[r2SCAN+U] SrInMoF6 (P-31c): electron mass (in the ab plane) = 1.1 m_e, electron mass (along c) = 0.49 m_e
[r2SCAN+rVV10] InRb₄Br₅ (I4): electron mass (in the ab plane) = 49 m_e, electron mass (along c) = 0.21 m_e
[r2SCAN+U+rVV10] MnCuTl₂Br₅ (Cmc2₁): electron mass (along a) = 0.37 m_e, electron mass (along c) = 0.46 m_e, electron mass (along b) = 15 m_e
[r2SCAN] BaAlBO₃F₂ (P-62c): electron mass (in the ab plane) = 0.47 m_e, electron mass (along c) = 0.47 m_e
[r2SCAN+U+rVV10] MgNiCo5O12 (P1): electron mass (at 15° from the normal to the bc plane) = 12 m_e, electron mass (at 12° from b) = 17 m_e
[r2SCAN+rVV10] CdLiFrTe₂ (I-4m2): electron mass (in the ab plane) = 0.18 m_e, electron mass (along c) = 0.20 m_e
[r2SCAN+rVV10] Hg₂KRbBr₆ (R3): electron mass (in the ab plane) = 0.38 m_e, electron mass (along c) = 0.29 m_e
[r2SCAN] Zn₂SrN₂ (P-3m1): electron mass (in the ab plane) = 0.14 m_e, electron mass (along c) = 0.16 m_e
[r2SCAN] Tl₃Na₂KF₆ (C2/m): electron mass (along b) = 0.31 m_e, electron mass (at 24° from [101]) = 1.0 m_e, electron mass (at 18° from [10−1]) = 12 m_e
[r2SCAN+rVV10] AlAgSe₂ (P4₂/m): electron mass (in the ab plane) = 0.73 m_e, electron mass (along c) = 0.48 m_e
[r2SCAN] ReBaH₉ (Cmcm): electron mass (along c) = 0.64 m_e, electron mass (along b) = 1.6 m_e, electron mass (along a) = 3.1 m_e
[r2SCAN+rVV10] MgCuRbS₂ (Cmme): electron mass (along c) = 0.40 m_e, electron mass (along b) = 0.47 m_e, electron mass (along a) = 0.51 m_e
[r2SCAN+rVV10] C₈H₉N₅O₂S (P-1): electron mass (at 17° from the normal to the ac plane) = 3.7 m_e, electron mass (at 27° from [10−1]) = 8.3 m_e, electron mass (at 10° from [1−11]) = 21 m_e
[r2SCAN] Ac₃PmRb₄O₈ (R-3m): electron mass (in the ab plane) = 0.44 m_e, electron mass (along c) = 0.47 m_e
[r2SCAN] ZnInGaO4 (R3m): electron mass (in the ab plane) = 0.24 m_e, electron mass (along c) = 0.23 m_e [experiment: ZnInGaO4 (amorphous): electron mass 0.34 m_e; ZnInGaO4 (R-3m): electron mass 0.2 m_e (Seebeck coefficient against carrier density)]
[r2SCAN+rVV10] RbCu₂(CN)₃·H₂O (P2₁/c): electron mass (along b) = 0.92 m_e, electron mass (along c) = 1.2 m_e, electron mass (normal to the bc plane) = 18 m_e
[r2SCAN] β-NaBH₄ (P4₂/nmc): electron mass (in the ab plane) = 0.47 m_e, electron mass (along c) = 0.92 m_e
[r2SCAN] LuScB₂O₆ (R-3): electron mass (in the ab plane) = 2.0 m_e, electron mass (along c) = 2.7 m_e
[r2SCAN] Ba4HfO6 (R-3c): electron mass (in the ab plane) = 3.8 m_e, electron mass (along c) = 2.6 m_e
[r2SCAN] SnScCuS₃ (P2₁/m): electron mass (along b) = 0.51 m_e, electron mass (along a) = 1.4 m_e, electron mass (normal to the ab plane) = 29 m_e
[r2SCAN] ReBa₂O₅ (Pnma): electron mass (along c) = 2.6 m_e, electron mass (along a) = 3.4 m_e, electron mass (along b) = 5.2 m_e
[r2SCAN] Rb3Sr3IO8 (R-3m): electron mass (in the ab plane) = 0.52 m_e, electron mass (along c) = 0.57 m_e
[r2SCAN] Cu3Nb2O8 (P-1): electron mass (at 28° from the normal to the bc plane) = 3.5 m_e, electron mass (at 32° from c) = 10 m_e, electron mass (at 44° from b) = 47 m_e
[r2SCAN] Ca₂BN₂Cl (Pnma): electron mass (along b) = 0.40 m_e, electron mass (along a) = 0.47 m_e, electron mass (along c) = 0.56 m_e